ZrRu2N (space group P4/nmm) by HSE06 -> computed E_gap 0.00 eV
PtAl (space group R-3m), using the PtCu cell parameters by PBEsol -> bulk elastic modulus 292 GPa
Sc2Co3Fe (space group P63/mmc) by r²SCAN (remark: doubtful) -> frequency of the lowest Γ-point optical mode (negative values denote imaginary frequencies) 72.80 cm^-1
LaNi2Ge2 (space group I4/mmm) by r²SCAN -> ΔEf -0.72 eV/atom
CO2-III (space group Cmce), at 0.5 GPa by r2SCAN+D4 -> atomic volume 13.1 Å³/atom [measured: CO2 (Pa-3) at ambient pressure: volume 14.82 Å³/atom (150 K, diffraction)]
Cu3NbS4 (space group P-43m), using the Cu3VS4 cell parameters by MVS -> average electron effective mass 1.21 m_e
Ge7Si5 (space group Pm) by r²SCAN (remark: doubtful) -> average electron effective mass 0.26 m_e
CrF5 (space group C2/m) by LDA -> computed E_gap 0.00 eV
MgV4Co5 (space group P4/mmm) by PBEsol (remark: doubtful: two programs disagree under PBEsol) -> 589 nm refractive index 4.589, extinction coefficient at 589 nm 3.818, 193 nm refractive index 1.022, extinction coefficient at 193 nm 2.317
Mg3Y4Sn (space group R-3m), -2.4% uniaxial strain along [11-20] by r²SCAN -> c-axis lattice parameter 26.22 Å, ρ 4.270 g/cm3, ⟨dNN⟩ 3.210 Å, shortest bond length from Sn to its first coordination sphere 3.236 Å, maximum first-shell bond length around tin 3.269 Å, mean lateral strain ε_lat 0.715 %
ordered Sr0.5Ca0.5Se2 (space group Imma) by SevenNet-l3i5 (machine-learned potential) -> ΔEf -1.29 eV/atom
CsCl-type FeAl, (111) biaxial strain, ε = +1.6% by LDA -> average DOS within approximately ±0.2 eV of the Fermi level 1.194 states/eV per atom, average Fermi velocity 3.014 10⁵ m/s, electron spin polarization in an energy window around EF -62.46 %, largest local magnetic moment (spin contribution) 0.652 μ_B [measured: unstrained FeAl (Pm-3m): ordered moment 0 μB (for Fe)]
TiNbCo2Si4 (space group P-4m2) by PBEsol -> computed E_gap 0.00 eV
Hf2Nb2B3 (space group C2/m), using the Hf2Nb2C3 cell parameters by r²SCAN -> ⟨dNN⟩ 2.222 Å, B-site bond length averaged over the 6 nearest neighbours 2.269 Å
CrB3 (space group R-3m) by PBEsol -> average DOS within approximately ±0.2 eV of the Fermi level 0.204 states/eV per atom, isotropic shear modulus μ (Hill approximation) 177.1 GPa, E_VRH 434.9 GPa, second-order elastic constant C11 575.5 GPa, second-order elastic constant C12 163.3 GPa, second-order elastic constant C13 194.7 GPa
Pb3ZnSSe3 (space group Cm) by HSE06 -> computed direct band gap 1.804 eV, isotropic shear modulus μ (Hill approximation) 13.07 GPa, E_VRH 33.46 GPa, polycrystalline Poisson's ratio ν (Hill average) 0.280, aggregate compressional wave velocity VP 2.490 km s⁻¹, transverse acoustic velocity vT in polycrystalline form 1.376 km s⁻¹
Ca8Mg5Zn (space group Cmmm), at 2 GPa by PBEsol -> average DOS within approximately ±0.4 eV of the Fermi level 0.788 states/eV per atom
rock-salt InAs, pressurized to 1 GPa by r²SCAN -> length of lattice vector a 5.660 Å, ρ 6.949 g/cm3, ⟨dNN⟩ 2.830 Å [measured: InAs (F-43m) at ambient pressure: density 5.66 g/cm³ (300 K)]
Sn5Ge6C (space group P3m1) by MS2 -> average DOS within approximately ±0.4 eV of the Fermi level 0.173 states/eV per atom
TaWTi3C5 (space group R3m) by PET-MAD-S 1.6 (machine-learned potential) -> frequency of the lowest Γ-point optical mode (negative values denote imaginary frequencies) 68.36 cm^-1
Nb4Ru5Al (space group P4/mmm) by PBEsol -> average DOS within approximately ±0.2 eV of the Fermi level 0.921 states/eV per atom
AgFe2SbTe4 (space group C2) by PBEsol -> atomic volume 29.0 Å³/atom
Mn3Pt2Fe3 (space group R-3m), pressurized to 1.5 GPa by PET-OMat-S (machine-learned potential) (remark: not the ground state) -> atomic volume 13.2 Å³/atom
ordered In0.5Al0.5Se (space group C2/c) by vdW-DF-C09 (remark: doubtful) -> computed E_gap 0.00 eV